DFT results

Within DFT-r2SCAN, V2ReTc [Fm-3m, #225] is found to have a r2SCAN resistivity of a square wire of width 8 nm at 300 K of 23.6 μΩ·cm. Within DFT-r2SCAN, YbZn5 [P6/mmm] is found to have a resistivity ρ at 300 K of 11.6 μΩ·cm. Within r2SCAN+rVV10, Cu2ZnCl4 [I-42m, #121] is found to have an εs of 5.9. Rb3YF6 [R3] was studied in DFT-r2SCAN, where its average volume per atom equals 21.3 A^3/atom. Experimentally, Rb3YF6 (I4/mmm) has a volume of 20.16 Å³/atom (diffraction). Within DFT-r2SCAN, Cs2AgLaF6 [Fm-3m, #225] is found to have an average volume per atom of 21.3 A^3/atom. Within DFT-HSE06, beta2-Na2ThF6 is found to have a calculated Eg (direct) of 9.17 eV. PaIr2BeB [I4mm, #107] was studied in DFT-r2SCAN, where its average volume per atom equals 14.1 A^3/atom. Within r2SCAN+U+V (U and V by linear response), Ca2MnZnSb2F2 [P-4m2, #115] (element: Mn) is found to have a DFT+U+V bandgap Eg (r2SCAN functional) of 1.28 eV. Rb2K(TeO3)F [Cm, #8] (wavelength: 1064) was studied in at 1064 nm, LDA carried to HSE06's gap by Miller's rule, where its largest effective nonlinear optical coefficient d_eff under phase matching at 1064 nm equals 1.42 pm/V, its NLO FOM d²/n³ (phase-matched, 1064 nm) equals 0.472 pm²/V², its powder SHG coefficient at 1064 nm equals 1.44 pm/V and its max. d_SHG (all polarizations parallel, λ = 1064 nm) equals 2.01 pm/V. Within r2SCAN+U, NiAlF6 [R-3, #148] is found to have an average volume per atom of 10.9 A^3/atom. Ta2Nb [Cmme, #67] was studied in DFT-PBE, where its average volume per atom equals 18.2 A^3/atom. tetragonal SiS2 [I-42d] was studied in r2SCAN+rVV10, where its K0 equals 33 GPa. Within RPBE against the same mixture, beta-Ni3Sb [Fm-3m, #225] (compare: mixture) is found to have a RPBE formation energy with respect to the mixture of competing phases of 43 meV/atom. Within r2SCAN+rVV10, CsRhSeS [R3m, #160] is found to have an average volume per atom of 23.6 A^3/atom. Within r2SCAN+rVV10, Na2PtTe2 [Immm, #71] is found to have a volumetric mass density of 6.13 g cm⁻³, an E_hull (compound itself excluded from the hull) of 45 meV/atom and an E_coh of 3.44 eV/atom. PdZn2 [Pnma, #62] (wavelength: 633, thickness: 10) was studied in r2SCAN, from the optical spectrum, where its intraband plasma energy ħω_p equals 6.59 eV. NbS2Br2 [C2/m] was studied in r2SCAN+rVV10, where its volumetric mass density equals 4.33 g cm⁻³, its E_hull (compound itself excluded from the hull) equals -52 meV/atom and its E_coh equals 4.19 eV/atom. Ca2NI [P63/mmc, #194] was studied in DFT-HSE06, where its calculated Eg (direct) equals 3.45 eV. alpha-TiNBr [Pmmn, #59] was studied in DFT-r2SCAN (remark: or more), where its electron effective mass in the heaviest direction equals 50 m₀ and its hole effective mass in the heaviest direction equals 50 m₀. Within DFT-r2SCAN, A15 Mo3Sn [Pm-3n] is found to have an average volume per atom of 16.5 A^3/atom. Tl3SbO4 [P63, #173] was studied in DFT-r2SCAN, where its volumetric mass density equals 6.79 g cm⁻³, its E_hull (compound itself excluded from the hull) equals 101 meV/atom and its E_coh equals 3.57 eV/atom. Within a learned potential, harmonic, on a structure that the potential relaxed and DFT didn't, LiSb5S8 [P-1, #2] is found to have a minimum optical mode frequency at Γ from a machine-learning force field (MLFF, imaginary modes negative) of 33 cm-1, a maximum phonon frequency at Γ from a machine-learned interatomic potential (no NAC) of 417 cm-1, a MLIP-predicted frequency of the softest cell-doubling mode (negative for an unstable mode) of 14 cm-1, a largest imaginary phonon frequency from a machine-learning potential (given as negative, 0 if none) of 0 cm-1, a highest phonon frequency from a machine-learned interatomic potential of 430 cm-1 and a first moment of the normalised phonon DOS from a machine-learned potential of 181 cm-1. Within DFT-HSE06, Cs3InP2 [Ibam, #72] is found to have a calculated band-gap energy of 1.43 eV. Li2PdH2 [I4/mmm, #139] was studied in DFT-r2SCAN, where its frequency of the highest optical mode at q = 0 neglecting LO–TO splitting equals 1823 cm-1, its minimum optical vibrational frequency equals 265 cm-1 and its frequency ω for in-phase motion of hydrogen and its periodic copies equals 1063 cm-1.